RbTe (Pmma) / HSE06 hybrid DFT / calculated minimum direct band gap 1.56 eV
Cr2MgK4F11 (C2/c) / HSE06 hybrid DFT / E_f -3.08 eV atom⁻¹
Np2SbO2 (I4/mmm) / DFT (PBE) / cell volume per atom 18.8 A^3/atom
LiMgH6B (C2) / r2SCAN meta-GGA / cell volume per atom 9.0 A^3/atom
Cr5O8 (P-1) / r2SCAN+U / crystal density 5.06 g/cm3 / energy relative to competing phases 28 meV per atom / D(E_F) 0.06 per eV per atom
MnFeC2O6 (P2/c) / r2SCAN meta-GGA / crystal density 3.85 g/cm3 / energy relative to competing phases 13 meV per atom / cohesive energy 5.60 eV atom⁻¹
CaRhIn (Pnma) / DFT (PBE) / net magnetic moment μ 0.00 μB/atom
layered perovskite Sr2RuO4 (I4/mmm) / r2SCAN meta-GGA / crystal density 5.88 g/cm3 / energy relative to competing phases -10 meV per atom / cohesive energy 5.39 eV atom⁻¹ / D(E_F) 0.22 per eV per atom [measured: density = 5.911 g/cm³ (K2NiF4 type)]
Sn2TlCsTe6 (P1) / r2SCAN meta-GGA / crystal density 5.35 g/cm3 / energy relative to competing phases 19 meV per atom / cohesive energy 2.70 eV atom⁻¹
Ti3La4O12 (R-3) / HSE06 hybrid DFT / calculated minimum direct band gap 4.57 eV [measured: optical gap = 3.9 eV (at an unstated temperature, from a diffuse-reflectance Tauc plot, on a powder)]
Ga4Au3IrGd2 (P4mm) / r2SCAN meta-GGA / cell volume per atom 19.4 A^3/atom
Lu3O4Cl (R-3m) / HSE06 hybrid DFT / E_f -3.40 eV atom⁻¹
TiO(OH)2·H2O (Cm) / r2SCAN+rVV10 / crystal density 2.20 g/cm3 / energy relative to competing phases 62 meV per atom / cohesive energy 4.63 eV atom⁻¹
Ruddlesden–Popper Sr3V2O7 (I4/mmm) / DFT (PBE) / G 83.9 GPa / modulus of elasticity in tension 211 GPa
GdSeS (Cmce) / r2SCAN+D3 / largest atom-resolved magnetic moment 6.96 μ_B / saturation magnetization 0.00 T / energy change from FM to the most stable non-FM ordering -1 meV per magnetic atom
AuLi3O3 (C2/m) / HSE06 hybrid DFT / calculated E_gap 3.77 eV
romarchite (stannous oxide) / optB86b-vdW / calculated minimum direct band gap 2.03 eV [measured: smallest direct gap = 2.27 eV]
thorium monophosphide (Fm-3m) / r2SCAN meta-GGA / G 58 GPa / modulus of elasticity in tension 149 GPa
LaTm3S6 (P21/m) / G0W0@r2SCAN (remark: 4f levels left out) / smallest direct quasiparticle gap from G0W0 on top of r2SCAN 2.31 eV / minimum direct gap minus fundamental gap from G0W0 on top of r2SCAN 0.00 eV
Re2Sr5O12 (R-3) / r2SCAN meta-GGA / cell volume per atom 14.3 A^3/atom
KMnOCl2 (I4/mcm) / r2SCAN+U / largest atom-resolved magnetic moment 3.12 μ_B / saturation magnetization 0.00 T / energy change from FM to the most stable non-FM ordering -104.7 meV per magnetic atom
Zn2AgCa2P3 (P6_3/mmc) / r2SCAN meta-GGA / E_f -0.82 eV atom⁻¹
ZnCs4As2 (R-3m) / r2SCAN+rVV10 / crystal density 4.00 g/cm3 / energy relative to competing phases -86 meV per atom / cohesive energy 2.16 eV atom⁻¹
NaK2Sb (P4_2/mmc) / r2SCAN+rVV10 / crystal density 2.83 g/cm3 / energy relative to competing phases 39 meV per atom / cohesive energy 1.98 eV atom⁻¹